First-principles data

Task: estimate the HSEsol result for a (100) film of Hf2IrCo2 (about 10 Å thick (on the ordered crystal's own axes)).
Answer: calculated band-gap energy 0.00 eV

Q: What does HISS give for an Y3PdCu2(110) slab (P4/mmm) (7.3 Å thick)?
A: The calculated band-gap energy is 0.00 eV.

Task: estimate the hybrid DFT (HSE06) result for a Li2SrSe2(11-20) slab (P-3m1) (6.4 Å thick).
Answer: calculated band-gap energy 3.20 eV

Q: What does HSE12s give for a RhPt2Al4(0001) slab (R-3m) (13.7 Å thick)?
A: The calculated band-gap energy is 0.00 eV.

Task: estimate the DFT (r2SCAN) result for SnS (I4/m).
Answer: calculated band-gap energy 1.30 eV
Experimentally, SnS (herzenbergite, Pnma) has a band gap of 1.1 eV (indirect).

Q: What does DFT (PBEsol) give for Zn3Se2Te (P63mc)?
A: The calculated band-gap energy is 0.51 eV.

Task: estimate the hybrid DFT (HSE06) result for a LiSr2RuO6(100) slab (I4/m) (8.2 Å thick).
Answer: calculated band-gap energy 0.00 eV

Q: What does hybrid DFT (HSE06) give for a Sc3Rh2PdGa3(10-10) slab (P-62m) (12.4 Å thick)?
A: The calculated band-gap energy is 0.00 eV.

Q: What does HSE03 give for a 2D slab of V3CrSe8 (R-3m) (number of layers: 1)?
A: The calculated band-gap energy is 0.00 eV.

Task: estimate the DFT (r2SCAN) result for Yb3AuIn3Ge2 (P-62m).
Answer: calculated band-gap energy 0.00 eV
Measurements on it find a band gap of 0 eV (metallic, no gap).

Task: estimate the HSE12 result for a Pt5Ag6(100) slab (C2/m) (9.1 Å thick).
Answer: calculated band-gap energy 0.00 eV

Q: What does GLLB-SC give for Cd4ZnSe3S2 (C2)?
A: The calculated band-gap energy is 1.79 eV.

Q: What does DFT (PBEsol) give for K2Li2TiS4 (P1)?
A: The calculated band-gap energy is 0.53 eV.

Task: estimate the HSEsol result for a Cs2N3Br(100) slab (P4/mbm) (9.4 Å thick).
Answer: calculated band-gap energy 4.81 eV

Q: What does HSEsol give for a Sr2BiF2(101) slab (I4/mmm) (15.5 Å thick)?
A: The calculated band-gap energy is 0.00 eV.

Task: estimate the LAK result for a 2D slab of SrBi2O4 (R-3m) (number of layers: 1).
Answer: calculated band-gap energy 3.29 eV